At the DD-RSH-CAM level, hexagonal GaTe (P63/mmc) shows a computed largest E_g near the Fermi energy of 1.043 eV and a computed ε(lowest unoccupied) − ε(highest occupied) of 1.043 eV. Measurements on GaTe (P63/mmc) find a smallest direct gap of 1.45 eV (film, optical transmission).